First-principles data

HSE12s gives Os3Pd4 in C2/m an average volume per atom of 14.2 Å^3/atom.
LDA predicts that O8Sr2Zr3 in C2/m (external pressure of 12 GPa) has a CBM effective mass of 1.17 m_0.
r2SCAN gives BeF4K2 in I-42m a strong-absorption onset (α = 10 μm⁻¹) of 8.706 eV, a power reflection coefficient at 589 nm of 2.126 %, a refractive index at a wavelength of 589 nm of 1.341, a 589 nm extinction coefficient of 0.000, a refractive index at a wavelength of 193 nm of 1.408 and a 193 nm extinction coefficient of 0.000.
EAM (force field) predicts that Co5FePd in R3m (uniaxial [11-20] strain of -2.4%) has an average volume per atom of 11.8 Å^3/atom.
HSE06 gives Mo6PbSn in P4/mmm an average volume per atom of 16.7 Å^3/atom.
r2SCAN-L gives BaFeO6Rh in P312 (external pressure of 4.5 GPa) (remark: doubtful) a magnetic moment of 0.11 Bohr magnetons per atom.
HSEsol predicts that ordered Cd0.125Mg0.875S0.75Se0.25 in P3m1 ((0001) in-plane biaxial strain of +3%) has a theoretical bandgap of 3.24 eV.
r2SCAN gives ClNaO2 in C2/c a mh* (harmonic average over directions) of 4.585 m_0.
r2SCAN+rVV10 gives C2SeSnZr4 in P-6m2 an E_f of -1.19 eV/atom.
MACE-MPA-0 (machine-learned potential) predicts that Sc3Se2Si in C2/m (atomic ordering with Immm symmetry) has an average volume per atom of 20.5 Å^3/atom.
PBEsol gives Cl6MgV in R-3 an average volume per atom of 21.2 Å^3/atom.
HISS predicts that Fe3In2Si4 in Cmcm has a theoretical bandgap of 0.00 eV.
vdW-DF3-opt1 predicts that Bi4Cd3Cu4Ge in P-43m has a density of states N(E) averaged over approximately EF ± 0.4 eV of 0.352 states/eV per atom.
PBEsol+SOC predicts that Cu2GdGe2 in I4/mmm has a magnetic moment of 1.38 Bohr magnetons per atom.
HSE06+D3 gives β-KrF2 in P42/mnm a theoretical bandgap of 5.26 eV.
LDA (VWN) predicts that AlCo4Ni3 in P4/mmm (in the unit cell of Ti3Co4Al) has a density of states N(E) averaged over approximately EF ± 0.2 eV of 1.962 states/eV per atom, a spin polarization P close to the Fermi level of -77.56 % and a maximum atom-resolved spin moment of 1.535 μ_B.
HSE06 gives Ni2CoAl4 in R-3m a theoretical bandgap of 0.00 eV.
HSE12s+SOC gives CuPbY in P63/mmc a density of states N(E) averaged over approximately EF ± 0.2 eV of 0.225 states/eV per atom.
PET-OMat-S (machine-learned potential) predicts that Fe3Rh4Si in I4/mmm has a bulk modulus K of 194 GPa.
PBEsol predicts that FeIn3Mg in Pm-3m (remark: not the ground state; doubtful) has an average volume per atom of 23.7 Å^3/atom.
HSE06 predicts that stannite Cu2ZnGeS4 in I-42m has a unit-cell parameter a of 5.302 Å, a lattice parameter c of 10.73 Å, a density of 4.333 g/cm^3 and a mean nearest-neighbor separation of 2.272 Å. In experiments on it, a = 5.342, c = 10.513 Å (stannite, 300 K) and the density is 4.354 g/cm³ (stannite, 300 K, X-ray).
r2SCAN+rVV10 gives Pt4Se10Ta in C2/m a unit-cell parameter a of 13.07 Å, a b of 3.685 Å, a lattice parameter c of 13.91 Å, a density of 8.710 g/cm^3, a mean nearest-neighbor separation of 2.527 Å and a conventional unit-cell parameter β of 94.97 degrees.
PBEsol+SOC predicts that Se2Te4VW2 in P3m1 has a magnetic moment of 0.10 Bohr magnetons per atom.
HSE06 gives AlSc2Si2 in Immm a density of states N(E) averaged over approximately EF ± 0.2 eV of 0.375 states/eV per atom, a Voigt–Reuss–Hill shear modulus of 72.85 GPa, a VRH-averaged elastic modulus E of 178.4 GPa, a VRH Poisson's ratio of 0.225, a polycrystalline longitudinal elastic wave velocity vl of 7.891 km s⁻¹ and a transverse acoustic velocity vT in polycrystalline form of 4.702 km s⁻¹.
HSE06 predicts that Be2S5Zn3 in R3m has a CBM effective mass of 0.40 m_0.
r2SCANh gives Na2ZnSiS4 in Pc (on the lattice of Ag2ZnSiS4) a theoretical bandgap of 4.83 eV.
PBEsol gives La8Hg2Ag in C2/m an E_f of -0.23 eV/atom.
PBEsol+SOC gives Pt2PuSi2 in P4/nmm ((001) in-plane biaxial strain of +1.5%) (remark: not the ground state) a density of states N(E) averaged over approximately EF ± 0.2 eV of 1.628 states/eV per atom, a maximum atom-resolved spin moment of 4.604 μ_B and a maximum absolute site-resolved orbital moment m_orb of 2.938 μ_B.
N12 gives Cd3MnS2Se2 in R-3m (remark: doubtful: it includes the strain energy of another functional's geometry) an E_f of -0.31 eV/atom.
MS-PBEl gives Hf2S2Se4Ta in P3m1 (uniaxial [0001] strain of -0.8%) a density of states N(E) averaged over approximately EF ± 0.2 eV of 0.294 states/eV per atom.
PBEsol+DMFT predicts that B4CrFe in P6/mmm has a maximum long-time d-shell magnetic moment in the paramagnetic phase of 1.147 μ_B, a largest equal-time local magnetic moment of any d shell of 2.149 μ_B and a mass enhancement m*/m of 2.348.
PBEsol gives ZnV2O6 in C2/m (on the lattice of CdV2O6) (remark: without LO-TO splitting) a highest optical phonon frequency at Γ of 915 cm-1. Measurements on unstrained ZnV2O6 (C2/m) find a highest zone-centre phonon of 914 cm⁻¹ (powder, Raman).